{"formula": "Zr2WTa3", "sg": "No. 166", "xc": "HSE06", "elastic constant C33 [GPa]": 298.9, "elastic constant C44 [GPa]": 38.64, "Poisson's ratio (Hill average)": 0.376, "longitudinal speed of sound in a polycrystal [km/s]": 4.307, "transverse speed of sound in a polycrystal [km/s]": 1.917, "elastic Debye temperature [K]": 238.3}
{"formula": "Y2CrN", "sg": "No. 166", "xc": "rSCAN", "energy of formation [eV per atom]": -0.70}
{"formula": "ordered Ba0.75Ca0.25Si2", "sg": "No. 155", "xc": "HISS", "bulk modulus [GPa]": 63}
{"formula": "ScHf2Zr2", "sg": "No. 12", "xc": "PBEsol", "energy of formation [eV per atom]": 0.04}
{"formula": "PtNiGe2Si2", "sg": "No. 166", "xc": "SevenNet-0 (machine-learned potential)", "volume [Å³ per atom]": 15.9}
{"formula": "Y7ScO4", "sg": "No. 5", "xc": "r2SCAN", "density of states within about 0.4 eV of the Fermi level [states/eV per atom]": 0.590, "highest zone-centre vibration of the computed cell [cm⁻¹]": 420.4, "energy of mixing from Sc2O and Y2O in the I41/amd structure [meV/atom]": 14.34}
{"formula": "Hg3CdSeTe3", "sg": "No. 25", "xc": "LDA", "remark": "doubtful: it includes the strain energy of another functional's geometry", "energy of formation [eV per atom]": -0.20}
{"formula": "LaPdHgGa2", "sg": "I-4m2", "xc": "HSE06", "lowest optical phonon at the zone centre (negative if imaginary) [cm⁻¹]": 42.41}
{"formula": "NaO", "sg": "P63/mmc", "case": "at 3 GPa", "xc": "r2SCAN", "change in volume [%]": -5.190}
{"formula": "Ti3V3C5N", "sg": "P4/mmm", "xc": "HSE12", "density of states within about 0.4 eV of the Fermi level [states/eV per atom]": 0.308}
{"formula": "TaCoSi", "sg": "No. 216", "xc": "MS2", "remark": "doubtful", "hole mass (harmonic mean over directions) [m_e]": 0.672}
{"formula": "BSiPN4", "sg": "No. 146", "xc": "PET-MAD-S 1.6+D3(BJ) (machine-learned potential)", "lowest optical phonon at the zone centre (negative if imaginary) [cm⁻¹]": 193.4}
{"formula": "KNaS", "sg": "No. 129", "xc": "revPBE0", "theoretical smallest direct gap [eV]": 4.245, "shear modulus (Hill average) [GPa]": 12.41, "Young's modulus (Hill average) [GPa]": 31.31, "Poisson's ratio (Hill average)": 0.261, "longitudinal speed of sound in a polycrystal [km/s]": 4.635, "transverse speed of sound in a polycrystal [km/s]": 2.636}
{"formula": "ScIn3AlN5", "sg": "R3m", "case": "+3% uniaxial strain along [1-100]", "xc": "HSE06", "mean transverse strain [%]": -0.892}
{"formula": "ordered Ge0.125Si0.875", "sg": "No. 156", "case": "in the unit cell of SnSi7", "xc": "r2SCAN", "mean distance to the nearest neighbour [Å]": 2.411, "mean distance from the Ge site to its 4 nearest neighbours [Å]": 2.436}
{"formula": "Rb2CdF2Br2", "sg": "No. 139", "case": "in the unit cell of Rb2CdF2Cl2", "xc": "WC", "lowest optical phonon at the zone centre (negative if imaginary) [cm⁻¹]": 41.59}
{"formula": "Al5Sb3Te3", "sg": "No. 25", "xc": "PET-MAD-S 1.6 (machine-learned potential)", "volume [Å³ per atom]": 31.1}
{"formula": "YAuTe2", "sg": "No. 166", "xc": "mTASK", "mean electron mass [electron masses]": 0.27}
{"formula": "A15 Nb3Te", "xc": "vdW-DF3-opt1", "density of states within about 0.4 eV of the Fermi level [states/eV per atom]": 0.541}
{"formula": "Sc2GeSe", "sg": "R-3m", "case": "+1.12% shear strain between [0001] and [1-100]", "xc": "r2SCAN", "mean distance to the nearest neighbour [Å]": 2.718, "shortest distance from Ge to its first shell of neighbours [Å]": 2.694, "longest distance from Ge to its first shell of neighbours [Å]": 2.708}
{"formula": "KBiF4", "sg": "P4/mmm", "xc": "LDA", "volume [Å³ per atom]": 15.5}
{"formula": "BiSbOS2", "sg": "P4/nmm", "xc": "LDA", "remark": "without LO-TO splitting", "top optical phonon [cm⁻¹]": 484}
{"formula": "SrCaTi2F10", "sg": "No. 5", "xc": "HLE17", "largest spin moment on one atom [μB]": 0.952}
{"formula": "MnPtO4", "sg": "No. 109", "xc": "PBEsol+SOC", "remark": "not the ground state", "density of states within about 0.4 eV of the Fermi level [states/eV per atom]": 0.372, "largest spin moment on one atom [μB]": 2.594, "largest orbital moment on one atom, in size [μB]": 0.017}
{"formula": "BaHSCl", "sg": "No. 186", "xc": "PBEsol", "static permittivity": 8.3}
{"formula": "Si2GeSn", "sg": "P3m1", "case": "at 0.5 GPa", "xc": "HSE06", "remark": "doubtful", "theoretical band gap [eV]": 0.25}
{"formula": "Al2Co", "sg": "P4/mmm", "xc": "HSE06", "energy of formation [eV per atom]": -0.29}
{"formula": "BN", "sg": "No. 216", "xc": "PBE0-1/3", "theoretical smallest direct gap [eV]": 12.17, "experimental value": "BN (hexagonal (h-BN), P63/mmc): smallest direct gap 6.45 eV (film, doped, 300 K, photocurrent excitation spectroscopy)"}
{"formula": "Sr2FeWO6", "sg": "No. 225", "xc": "PET-OMat-S (machine-learned potential)", "remark": "without LO-TO splitting", "top optical phonon [cm⁻¹]": 770}
{"formula": "KNa2SbO4", "sg": "No. 121", "xc": "PBEsol", "volume [Å³ per atom]": 16.3}
{"formula": "Pd2InHf", "sg": "No. 123", "xc": "PBEsol", "volume [Å³ per atom]": 17.7}
{"formula": "AgCNS", "sg": "No. 8", "xc": "PBEsol", "highest zone-centre vibration of the computed cell [cm⁻¹]": 2164}